Simulation summary

CaCl$_6$InPbTl [R3] was studied in PET-OMat-S (machine-learned potential), where its C44 equals 8.70 GPa, its isotropic Poisson ratio (VRH) equals 0.355, its speed of sound (longitudinal, polycrystalline) equals 2.804 km/s, its shear sound speed (polycrystalline) equals 1.331 km/s and its Debye characteristic temperature from elastic data equals 138.8 K.

Within MS2, CaF$_6$Se [C2/m] (remark: doubtful: it includes the strain energy of another functional's geometry) is found to have a formation energy from the elements of -2.36 eV/atom.

Within GGA-PBEsol, AlC$_2$Cr$_2$Zr [P6$_3$/mmc] is found to have a V/N of 11.8 Å³/atom.

Within r²SCAN, Ge$_3$MgNi$_4$Y$_2$ [P$\bar{4}$m2] is found to have a D(E) averaged from about 0.2 eV below to about 0.2 eV above E$_F$ of 0.595 states/eV per atom.

BeGe$_2$HgP$_4$ [Aem2] was studied in HSE, where its mass per unit volume equals 5.023 g/cm3, its ⟨d$_{NN}$⟩ equals 2.289 Å, its cell length a equals 7.694 Å, its lattice parameter b equals 7.691 Å and its lattice constant c equals 10.70 Å.

Au$_3$Co [Pm$\bar{3}$m] (on the lattice of CoPt3) was studied in r²SCAN, where its ⟨d$_{NN}$⟩ equals 2.737 Å and its average distance from the Au site to its 12 nearest neighbors equals 2.737 Å.

Within PBEsol+DMFT, CoFe$_2$ [I4/mmm] is found to have a largest persistent d-electron local moment in the paramagnet of 1.970 μ_B and a largest instantaneous d-electron local moment of 2.440 μ_B.

Within GGA-PBEsol, Pb5Ge4Sn [Imm2] is found to have a calculated energy band gap of 0.00 eV.

La2FeAlO6 [C2/m] was studied in MACE-MPA-0 (machine-learned potential), where its B$_0$ equals 162 GPa.

Nb$_3$Ni$_4$Ru$_5$ [Pmmm] was studied in HISS, where its D(E) averaged from about 0.4 eV below to about 0.4 eV above E$_F$ equals 0.432 states/eV per atom.

Within HSE, Ca$_2$FeNi$_3$P$_4$ [P$\bar{4}$m2] (remark: not the ground state; doubtful: the cell isn't fully relaxed) is found to have a D(E) averaged from about 0.2 eV below to about 0.2 eV above E$_F$ of 0.238 states/eV per atom, a spin polarization around the Fermi energy of -2.87 % and a maximum site-projected spin moment of 3.259 μ_B.

Within HSE, ThCuSbO [P4/nmm] is found to have a D(E) averaged from about 0.2 eV below to about 0.2 eV above E$_F$ of 0.024 states/eV per atom.

Within PBEsol+DMFT, CrNi3Se2S2 [Cmm2] is found to have a largest persistent d-electron local moment in the paramagnet of 0.203 μ_B, a largest instantaneous d-electron local moment of 1.958 μ_B and a quasiparticle mass enhancement factor m*/m$_b$ of 1.476.

Within LAK, Mg2PdO3 [Immm] (+6.75% shear strain between [100] and [010]) is found to have a D(E) averaged from about 0.2 eV below to about 0.2 eV above E$_F$ of 0.580 states/eV per atom.

Within r²SCAN, I$_6$PbPd [R$\bar{3}$m] (+1.5% biaxial strain in the (0001) plane) is found to have a strain energy of 0.947 meV/atom and a mean in-plane stress σ$_∥$ (positive = tensile) of 0.218 GPa.

Within PET-OMat-S (machine-learned potential), PPbPt$_5$ [P4/mmm] (-1.2% biaxial strain in the (110) plane) is found to have a V/N of 16.6 Å³/atom.

Al$_{12}$MoNb$_2$ [Cm] (-1% uniaxial strain along [010]) was studied in r²SCAN, where its D(E) averaged from about 0.4 eV below to about 0.4 eV above E$_F$ equals 0.423 states/eV per atom, its strain energy equals 1.098 meV/atom and its axial stress under uniaxial loading (tensile positive) equals -1.974 GPa.

Within r²SCAN, CuOTl [P2$_1$/m] is found to have a mass per unit volume of 8.202 g/cm3, a ⟨d$_{NN}$⟩ of 2.027 Å, a cell length a of 6.128 Å, a lattice constant c of 6.240 Å, a conventional unit-cell parameter β of 110.3 deg and a mean first-shell distance at the Tl site of 2.903 Å.

Cu$_3$Mg$_4$Pt [P4/mmm] was studied in GGA-PBEsol, where its formation energy from the elements equals -0.26 eV/atom.

Cl$_2$GaI$_2$Y [P$\bar{1}$] (-1% biaxial strain in the (001) plane) was studied in r²SCAN (remark: doubtful), where its m$_e$* equals 1.41 m₀.

Within r2SCAN+D3(BJ), Pt$_2$Se$_3$Te$_3$Ti [P31m] (-1.2% biaxial strain in the (0001) plane) is found to have a relative change in the (0001) interplanar spacing of 2.388 %.

Sc2Cu2Al2InSn [Cmmm] (+1.5% biaxial strain in the (100) plane) was studied in HSE, where its V/N equals 18.4 Å³/atom.

In experiments on unstrained O6SnTa2 (Cc), the volume is 12.85 Å³/atom (diffraction). thoreaulite (O$_6$SnTa$_2$) (+1% uniaxial strain along [010]) was studied in GGA-PBEsol, where its V/N equals 12.9 Å³/atom.

Cd$_3$MgS$_2$Se$_2$ [Fmm2] was studied in HSE, where its V/N equals 26.5 Å³/atom.

CdSe$_2$Sn$_2$Te [Fmmm] was studied in PET-OMat-S (machine-learned potential), where its G$_{VRH}$ equals 16.80 GPa, its Hill Young's modulus E$_H$ equals 44.74 GPa, its maximum zone-centre vibrational frequency of the computational cell equals 114.0 cm⁻¹, its isotropic Poisson ratio (VRH) equals 0.332, its speed of sound (longitudinal, polycrystalline) equals 3.274 km/s and its shear sound speed (polycrystalline) equals 1.643 km/s.

Within r²SCAN, Sr$_2$CN$_2$H$_2$ [P$\bar{3}$m1] is found to have a calculated smallest direct gap of 3.962 eV.

Within PBEsol+SOC, CoLa [P6$_3$/mmc] (+1% biaxial strain in the (0001) plane, other dimensions held) is found to have a D(E) averaged from about 0.2 eV below to about 0.2 eV above E$_F$ of 0.698 states/eV per atom, a maximum site-projected spin moment of 0.718 μ_B and a magnitude of the largest atomic orbital magnetic moment of 0.028 μ_B.

Within DFT-LDA, C$_8$H$_{12}$ [C2/c] (at 6 GPa) is found to have a m$_e$* of 1.00 m₀.

Within SCAN+rVV10, AlInMgSc [Pmmm] is found to have a V/N of 19.9 Å³/atom.

Within vdW-DF-cx, La4IrO7 [C2/m] (at 8 GPa) is found to have a V/N of 14.4 Å³/atom.

Within r2SCAN+D3(BJ), CHF$_3$ [P6$_3$] (at 3 GPa) is found to have a V/N of 9.6 Å³/atom.

NbAl5 [R32] was studied in r²SCAN, where its formation energy from the elements equals -0.27 eV/atom.